Formula & Space group & System & lab value & Method & Result \\
\hline
triclinic ZnMg3Na4H12 & P-1 & - & - & HSE & calculated least direct gap 3.14 eV \\
monoclinic Pt3Cu2K2S8 & C2/m & - & - & r²SCAN & shear modulus 24 GPa; Young's modulus 63 GPa \\
rhombohedral Ba3V2O8 (barium orthovanadate) & R-3m & - & density 5.14 g/cm³ (hexagonal, 298 K) & r2SCAN+U & density 5.16 g/cm³; energy above competing phases -140 meV/atom \\
hexagonal Al3OsNb2 & P63/mmc & - & - & r²SCAN & bulk modulus 190 GPa \\
MnPd2 & Pnma & (012) surface & - & r²SCAN & work function 4.42 eV \\
In4AlN5 & I-4 & - & - & r²SCAN & shear modulus 67 GPa; Young's modulus 175 GPa \\
monoclinic TaAlCa4O8(0 0 1) slab & P21/c & - & - & r²SCAN & ionization potential 4.46 eV \\
MnGeO4 & Cmmm & - & - & HSE & calculated least direct gap 2.19 eV \\
triclinic HgBiF8 & P-1 & - & - & HSE06+D3 & volume 16.0 Å³ per atom \\
cubic InHfAu2 & Fm-3m & compare: mixture & - & BEEF-vdW against the same mixture relaxed again & energy in BEEF-vdW above the mixture of its competing phases 31 meV per atom \\
monoclinic SnPbZr3C2(0 0 1) slab & P2/m & - & - & r²SCAN & work function 4.84 eV \\
triclinic RuHf16Zn15O48 & P1 & - & - & HSE & calculated band gap with spin-orbit coupling 3.31 eV; density 8.37 g/cm³; energy above competing phases 83 meV/atom \\
CdInP2 & P-4m2 & - & - & r2SCAN+rVV10 & volume 25.1 Å³ per atom \\
tetragonal Cu7Se4 & I41 & - & - & r²SCAN & calculated band gap 0.00 eV \\
rhombohedral Ga2Ti3N2 & R-3m & - & - & r²SCAN & formation energy -1.25 eV per atom \\
LaGa2 & P6/mmm & - & volume 23.72 Å³/atom (293 K, diffraction) & r²SCAN & volume 23.9 Å³ per atom \\
orthorhombic Co3Lu2O7 & Pnnm & - & - & HSE & calculated least direct gap 1.09 eV \\
Ca8Ge15OsO40 & Pm & - & - & r2SCANh & calculated band gap 1.66 eV \\
cubic boron antimonide(1 1 0) slab & - & - & - & r²SCAN & ionization potential 4.79 eV \\
tetragonal Al2Mg3As4 & P-42m & - & - & r²SCAN & density 3.39 g/cm³; energy above competing phases 171 meV/atom; cohesive energy 3.19 eV/atom \\
orthorhombic Ga3IO8(0 1 0) slab & Cmmm & - & - & r2SCAN+rVV10 & semilocal ionisation energy 7.89 eV; semilocal electron affinity 6.93 eV \\
orthorhombic HgLi2Cl4 & Cmmm & - & - & r2SCAN+rVV10 & mean electron effective mass 0.44 electron masses \\
rhombohedral HfSi2N4 & R-3m & - & - & r²SCAN & formation energy -1.26 eV per atom \\
MgZnTe2 & R3m & - & - & HSE & calculated band gap 2.34 eV \\